We ran r2SCAN+rVV10 on GaSiS3 (space group P-31m) and found that its calculated electronic band gap is 1.6 eV.
We ran r2SCAN+rVV10 on SnCl4·8H2O (space group C2/c) and found that its calculated electronic band gap is 4.1 eV.
We ran HSE on BaAuScTe3 (space group Pnma) and found that its calculated electronic band gap is 0.9 eV.
We ran HSE on Pu3I3Cl5 (space group Amm2) and found that its calculated electronic band gap is 0.0 eV.
We ran HSE on NiRhCuSn (space group F-43m) and found that its calculated electronic band gap is 0.0 eV.
We ran HSE on CuGaO2 (space group Pna21) and found that its calculated electronic band gap is 1.6 eV. Experimentally, it has a band gap of 1.47 eV (powder, diffuse reflectance absorption edge).
When Ca4Pu3TiN8 (space group R-3m) is calculated with HSE, the calculated electronic band gap is 0.7 eV.
We ran HSE on C11H9ClO4 (space group P21) and found that its calculated electronic band gap is 2.9 eV.
We ran HSE on CuGa2SeS3 (space group P1) and found that its calculated electronic band gap is 0.4 eV.
We ran r²SCAN on Zr6Co2Rh (space group Immm) and found that its calculated electronic band gap is 0.0 eV.
We ran HSE on Rb5YbO4 (space group Pmmn) and found that its calculated electronic band gap is 3.0 eV.
We ran HSE on Ca3Ti5O12 (space group C2/c) and found that its calculated electronic band gap is 2.4 eV.
We ran r²SCAN on Ni3AlB (space group P6_3/mmc) and found that its calculated electronic band gap is 0.0 eV.
When C10H12Cl2CuO6 (space group C2/c) is calculated with HSE, the calculated electronic band gap is 2.1 eV.
We ran HSE on Tl3Dy3HfS8 (space group R-3m) (remark: 4f levels left out) and found that its calculated electronic band gap is 1.8 eV.
When Li4ZnMnO6 (space group C2) is calculated with HSE, the calculated electronic band gap is 1.1 eV.